First-principles data

niobium nitride [#225] was studied in GGA-PBEsol, where its K_0 equals 336 GPa. In the lab, it shows a bulk modulus of 348 GPa.
NaBi2 [#227] was studied in PET-OMat-S (machine-learned potential), where its K_0 equals 32 GPa.
Within PET-MAD-S 1.6 (machine-learned potential), PtPdAu2 [#10] is found to have a K_0 of 163 GPa.
Ge3C [#115] was studied in GGA-PBE, where its K_0 equals 92 GPa.
Within Stillinger-Weber (force field), HgZnSSe [R3m] is found to have a K_0 of 71 GPa.
Within PET-OMat-S+D3(BJ) (machine-learned potential), InAsAlN3 [#4] is found to have a K_0 of 127 GPa.
Within MACE-MPA-0 (machine-learned potential), InSc3AlN5 [#160] is found to have a K_0 of 200 GPa.
TiRuO4 [#113] was studied in SevenNet-0 (machine-learned potential), where its K_0 equals 223 GPa.
alpha-cesium tin bromide was studied in CHGNet 0.3.0 (machine-learned potential), where its K_0 equals 18 GPa.
InTe [P63/mmc] (at 2 GPa) was studied in PBE+D3(BJ), where its K_0 equals 36 GPa. In experiments on InTe (I4/mcm), the bulk modulus is 28.7 GPa (high-pressure diffraction).
Within PET-OMat-S+D3(BJ) (machine-learned potential), BiPSeTe2 [#160] is found to have a K_0 of 45 GPa.
PdCd [#187] (using the AgCd cell parameters) was studied in GGA-PBE, where its K_0 equals 58 GPa.
Al3PBiSb [#156] was studied in GGA-PBE, where its K_0 equals 52 GPa.
Within GGA-PBEsol, rutile-type ZrO2 [P42/mnm] is found to have a K_0 of 211 GPa. In experiments on ZrO2 (phase not stated), the bulk modulus is 212 GPa.
MgZnSe2 [#156] was studied in PBEsol+U, where its K_0 equals 54 GPa.
ZrWZn6 [#123] was studied in PET-OMat-S (machine-learned potential), where its K_0 equals 123 GPa.
Gd2Au2GaBi [#187] was studied in PET-OMat-S (machine-learned potential), where its K_0 equals 62 GPa.
TaVN2 [#187] was studied in PET-OMAD-S (machine-learned potential), where its K_0 equals 311 GPa.
Ta3Ge5 [#47] was studied in PET-OMat-S (machine-learned potential), where its K_0 equals 138 GPa.
VMoC2 [#123] was studied in GGA-PBEsol, where its K_0 equals 345 GPa.
Within GFN1-xTB (tight binding), Ga5AlN6 [#146] is found to have a K_0 of 98 GPa.
Within PBE+D4, Mg2PCl [#187] is found to have a K_0 of 48 GPa.
Within GGA-PBEsol, Na2TaNbO6 [P4/mmm] is found to have a K_0 of 201 GPa.
Hf2ZrNbN4 [#10] was studied in SevenNet-0 (machine-learned potential), where its K_0 equals 283 GPa.
Within r²SCAN, Al4PAs2Sb [#156] (using the Ga4PAs2Sb cell parameters) is found to have a K_0 of 75 GPa.
In2AsSb [#115] was studied in DFT-LDA, where its K_0 equals 52 GPa.
HfZrSn2O8 [#115] was studied in MACE-MPA-0 (machine-learned potential), where its K_0 equals 153 GPa.
Sc2AlGaO6 [#146] was studied in MACE-MPA-0 (machine-learned potential), where its K_0 equals 183 GPa.
Within PET-OMAD-S (machine-learned potential), HfW3Si4 [#25] is found to have a K_0 of 175 GPa.
InB5P6 [#8] was studied in PET-OMAD-S (machine-learned potential), where its K_0 equals 136 GPa.
SnGe4Si7 [#8] was studied in PET-MAD-S 1.6 (machine-learned potential), where its K_0 equals 76 GPa.
Pb6SnS7 [#148] was studied in PET-OMAD-S (machine-learned potential), where its K_0 equals 53 GPa.